First-principles data

F6K2MnV (Fm-3m) was studied in HSE06, where its net magnetization equals 0.20 Bohr magnetons per atom. Within rSCAN, TiCo3B (Pm-3m) (on the lattice of ZrCo3B) is found to have a net magnetization of 0.58 Bohr magnetons per atom. Within r2SCAN, Mn3N (P6_322) (remark: not the ground state) is found to have a net magnetization of 2.30 Bohr magnetons per atom. Within HSE03, CoMn2Sn (F-43m) (uniaxial strain ε = +2.4% along [111]) is found to have a net magnetization of 2.31 Bohr magnetons per atom. Measurements on unstrained CoMn2Sn (F-43m) find a saturation moment per atom of 0.745 μB (polycrystal, 5 K, SQUID). Within PBEsol+U, BGd2 (R-3m) is found to have a net magnetization of 5.31 Bohr magnetons per atom. Ir2Ni (P-3m1) (uniaxial strain ε = +2% along [11-20]) was studied in HISS, where its net magnetization equals 0.34 Bohr magnetons per atom. Within HSEsol, infinite-layer LaNiO2 (under biaxial strain of -0.8% in the (001) plane) is found to have a net magnetization of 0.24 Bohr magnetons per atom. Within HSE06, Sc2RuCo3 (R-3m) is found to have a net magnetization of 0.89 Bohr magnetons per atom.